DFT results

DFT-r2SCAN run on KSbTe2 in #160 finished: length of lattice vector a = 4.466 Å, unit cell dimension c = 25.06 Å, density ρ = 4.788 g/cm3, average distance from each atom to its closest neighbor = 3.213 Å
DFT-r2SCAN run on intermetallic Nb8Ni3Ru in #12, -1% isotropic strain within the (001) plane finished: length of lattice vector a = 8.387 Å, unit-cell edge length b = 7.204 Å, unit cell dimension c = 6.553 Å, density ρ = 9.045 g/cm3, average distance from each atom to its closest neighbor = 2.618 Å, smallest first-neighbour distance of nickel = 2.615 Å
DFT-r2SCAN run on PdPtF6 in R-3, -0.5% uniaxial strain along [0001] finished: length of lattice vector a = 5.050 Å, unit cell dimension c = 14.41 Å, density ρ = 6.504 g/cm3, average distance from each atom to its closest neighbor = 1.987 Å, longest F–X distance (X = first-shell neighbor) = 2.107 Å; vs measured: unstrained PdPtF6 (LiSbF6 type, R-3): a = 5.04, c = 14.18 Å
DFT-r2SCAN run on HgIn2PbCl4 (mercury indium lead chloride) in #12 finished: length of lattice vector a = 13.21 Å, unit-cell edge length b = 4.378 Å, unit cell dimension c = 9.033 Å, density ρ = 5.379 g/cm3, average distance from each atom to its closest neighbor = 2.967 Å, angle between the a and c axes of the conventional cell = 112.9 °
DFT-r2SCAN run on Cu2Ca2PAs in #187, uniaxial [1-100] strain of +1.6% finished: length of lattice vector a = 4.133 Å, unit cell dimension c = 7.885 Å, density ρ = 4.503 g/cm3, average distance from each atom to its closest neighbor = 2.597 Å, smallest first-neighbour distance of phosphorus = 2.365 Å, longest P–X distance (X = first-shell neighbor) = 2.393 Å
DFT-r2SCAN run on Ba3Sn2O7 (barium tin oxide) in #65, -1% isotropic strain within the (001) plane finished: length of lattice vector a = 4.123 Å, unit cell dimension c = 4.083 Å, density ρ = 6.824 g/cm3, average distance from each atom to its closest neighbor = 2.250 Å, smallest first-neighbour distance of barium = 2.820 Å, longest Ba–X distance (X = first-shell neighbor) = 2.920 Å
DFT-PBEsol run on MgLaNi2P2 (magnesium lanthanum nickel phosphide) in #164 finished: length of lattice vector a = 3.961 Å, unit cell dimension c = 6.879 Å, density ρ = 6.085 g/cm3, average distance from each atom to its closest neighbor = 2.469 Å
DFT-r2SCAN run on LiBaSb (lithium barium antimonide) in #129 finished: length of lattice vector a = 4.968 Å, unit cell dimension c = 7.593 Å, density ρ = 4.715 g/cm3, average distance from each atom to its closest neighbor = 3.110 Å
DFT-r2SCAN run on GaAl3N4 (gallium aluminum nitride) in #156, at a pressure of 5 GPa finished: length of lattice vector a = 3.102 Å, unit cell dimension c = 9.991 Å, density ρ = 4.122 g/cm3, average distance from each atom to its closest neighbor = 1.884 Å, smallest first-neighbour distance of gallium = 1.910 Å, longest Ga–X distance (X = first-shell neighbor) = 1.954 Å
DFT-r2SCAN run on CuZnAs in P63mc finished: length of lattice vector a = 4.145 Å, unit cell dimension c = 7.151 Å, density ρ = 6.364 g/cm3, average distance from each atom to its closest neighbor = 2.417 Å, smallest first-neighbour distance of arsenic = 2.411 Å, longest As–X distance (X = first-shell neighbor) = 2.653 Å
DFT-r2SCAN run on Ba2Ga3Si in P6/mmm, -1% biaxial strain in the (11-20) plane finished: length of lattice vector a = 8.609 Å, unit cell dimension c = 5.079 Å, density ρ = 5.179 g/cm3, average distance from each atom to its closest neighbor = 2.826 Å, smallest first-neighbour distance of barium = 3.537 Å, longest Ba–X distance (X = first-shell neighbor) = 3.584 Å
DFT-r2SCAN run on GaAl2N2P in P3m1, -0.75% uniaxial strain along [11-20] finished: length of lattice vector a = 3.354 Å, unit cell dimension c = 8.439 Å, density ρ = 3.709 g/cm3, average distance from each atom to its closest neighbor = 1.987 Å, smallest first-neighbour distance of gallium = 1.963 Å, longest Ga–X distance (X = first-shell neighbor) = 2.030 Å
DFT-HSE06 run on BaNiO2 (barium nickel oxide) in #63 finished: length of lattice vector a = 5.753 Å, unit-cell edge length b = 9.140 Å, unit cell dimension c = 4.792 Å, density ρ = 6.011 g/cm3, average distance from each atom to its closest neighbor = 2.075 Å, smallest first-neighbour distance of nickel = 1.874 Å; vs measured: a = 5.73, b = 9.2, c = 4.73 Å (diffraction, on the paper's own axes)
DFT-HSE06 run on ScCd3AlO6 (scandium cadmium aluminum oxide) in #160, at a pressure of 4 GPa finished: length of lattice vector a = 3.334 Å, unit cell dimension c = 44.45 Å, density ρ = 5.881 g/cm3, average distance from each atom to its closest neighbor = 2.037 Å, smallest first-neighbour distance of aluminum = 1.833 Å, longest Al–X distance (X = first-shell neighbor) = 1.925 Å
HSE06+D3 run on orthorhombic SiS2 in Ibam, +1.5% uniaxial strain along [100] finished: length of lattice vector a = 5.648 Å, unit-cell edge length b = 10.08 Å, unit cell dimension c = 5.535 Å, density ρ = 1.943 g/cm3, average distance from each atom to its closest neighbor = 2.126 Å, smallest first-neighbour distance of silicon = 2.126 Å; vs measured: SiS2 (Ibam): a = 5.564 Å (structure determination, on the paper's own axes); unstrained SiS2 (orthorhombic, Ibam): density 2.02 g/cm³
DFT-r2SCAN run on intermetallic CaAg3Ga2 in #65 finished: length of lattice vector a = 5.301 Å, unit-cell edge length b = 9.751 Å, unit cell dimension c = 4.519 Å, density ρ = 7.154 g/cm3, average distance from each atom to its closest neighbor = 2.776 Å
DFT-r2SCAN run on TiSi5C6 in R3 finished: length of lattice vector a = 5.439 Å, unit cell dimension c = 15.13 Å, density ρ = 3.345 g/cm3, average distance from each atom to its closest neighbor = 1.893 Å
DFT-r2SCAN run on Al3InN2As2 in #156, at a pressure of 5 GPa finished: length of lattice vector a = 3.603 Å, unit cell dimension c = 11.93 Å, density ρ = 4.625 g/cm3, average distance from each atom to its closest neighbor = 2.136 Å, smallest first-neighbour distance of arsenic = 2.314 Å, longest As–X distance (X = first-shell neighbor) = 2.400 Å
DFT-HSE06 run on NiSnO3 (nickel(II) stannate) in #148 finished: length of lattice vector a = 5.244 Å, unit cell dimension c = 13.98 Å, density ρ = 6.743 g/cm3, average distance from each atom to its closest neighbor = 2.032 Å, smallest first-neighbour distance of nickel = 2.065 Å, longest Ni–X distance (X = first-shell neighbor) = 2.145 Å
DFT-r2SCAN run on MgGa2HfO6 (magnesium gallium hafnium oxide) in #146, uniaxial [11-20] strain of +1.2% finished: length of lattice vector a = 5.131 Å, unit cell dimension c = 13.74 Å, density ρ = 6.911 g/cm3, average distance from each atom to its closest neighbor = 1.949 Å, smallest first-neighbour distance of hafnium = 2.028 Å, longest Hf–X distance (X = first-shell neighbor) = 2.160 Å
DFT-HSE06 run on Al2Ag2STe3 in #5 finished: length of lattice vector a = 13.00 Å, unit-cell edge length b = 6.294 Å, unit cell dimension c = 6.174 Å, density ρ = 5.036 g/cm3, average distance from each atom to its closest neighbor = 2.492 Å, angle between the a and c axes of the conventional cell = 116.6 °
DFT-r2SCAN run on intermetallic Co2GaAl in #225 finished: length of lattice vector a = 5.662 Å, density ρ = 7.852 g/cm3, average distance from each atom to its closest neighbor = 2.452 Å
DFT-r2SCAN run on MgPd3Cu2 in P-3m1 finished: length of lattice vector a = 4.279 Å, unit cell dimension c = 5.238 Å, density ρ = 9.411 g/cm3, average distance from each atom to its closest neighbor = 2.588 Å
DFT-r2SCAN run on intermetallic Ag8Al in #139, -3% isotropic strain within the (110) plane finished: length of lattice vector a = 8.711 Å, unit cell dimension c = 3.980 Å, density ρ = 9.814 g/cm3, average distance from each atom to its closest neighbor = 2.787 Å, smallest first-neighbour distance of aluminum = 2.768 Å, longest Al–X distance (X = first-shell neighbor) = 2.896 Å
DFT-HSE06 run on intermetallic Cs4BaSr3Bi4 in #121 finished: length of lattice vector a = 8.307 Å, unit cell dimension c = 18.09 Å, density ρ = 4.703 g/cm3, average distance from each atom to its closest neighbor = 3.578 Å, smallest first-neighbour distance of barium = 3.496 Å, longest Ba–X distance (X = first-shell neighbor) = 3.496 Å
DFT-PBEsol run on ScAsSe in #139 finished: length of lattice vector a = 3.710 Å, unit cell dimension c = 16.57 Å, density ρ = 5.789 g/cm3, average distance from each atom to its closest neighbor = 2.705 Å
DFT-r2SCAN run on RbAsS2 in #9, +2% isotropic strain within the (010) plane finished: length of lattice vector a = 13.39 Å, unit-cell edge length b = 6.537 Å, unit cell dimension c = 6.368 Å, density ρ = 2.803 g/cm3, average distance from each atom to its closest neighbor = 2.482 Å, smallest first-neighbour distance of rubidium = 3.281 Å
DFT-r2SCAN run on Ni2CuSn in I4/mmm, +2% biaxial strain in the (001) plane finished: length of lattice vector a = 3.934 Å, unit cell dimension c = 6.701 Å, density ρ = 9.593 g/cm3, average distance from each atom to its closest neighbor = 2.584 Å, smallest first-neighbour distance of copper = 2.584 Å, longest Cu–X distance (X = first-shell neighbor) = 2.782 Å
rVV10 run on I (elemental iodine) in #13 finished: length of lattice vector a = 4.441 Å, unit-cell edge length b = 4.715 Å, unit cell dimension c = 8.920 Å, density ρ = 4.986 g/cm3, average distance from each atom to its closest neighbor = 3.005 Å, angle between the a and c axes of the conventional cell = 115.2 °; vs measured: I2 (Cmce): density 4.94 g/cm³ (293 K, given as specific gravity)
DFT-r2SCAN run on NbLi3S3Te in #160, -2% isotropic strain within the (0001) plane finished: length of lattice vector a = 8.847 Å, unit cell dimension c = 10.26 Å, density ρ = 2.418 g/cm3, average distance from each atom to its closest neighbor = 2.390 Å, smallest first-neighbour distance of tellurium = 2.617 Å, longest Te–X distance (X = first-shell neighbor) = 2.877 Å
r2SCAN+D3(BJ) run on GeBiTe3 in #148 finished: length of lattice vector a = 7.362 Å, unit cell dimension c = 21.69 Å, density ρ = 6.501 g/cm3, average distance from each atom to its closest neighbor = 2.670 Å, smallest first-neighbour distance of tellurium = 2.591 Å, longest Te–X distance (X = first-shell neighbor) = 2.591 Å
DFT-r2SCAN run on BiInS3 (bismuth indium sulfide) in #11, -1.6% isotropic strain within the (010) plane finished: length of lattice vector a = 6.501 Å, unit-cell edge length b = 3.931 Å, density ρ = 5.529 g/cm3, average distance from each atom to its closest neighbor = 2.630 Å, smallest first-neighbour distance of indium = 2.596 Å, longest In–X distance (X = first-shell neighbor) = 2.713 Å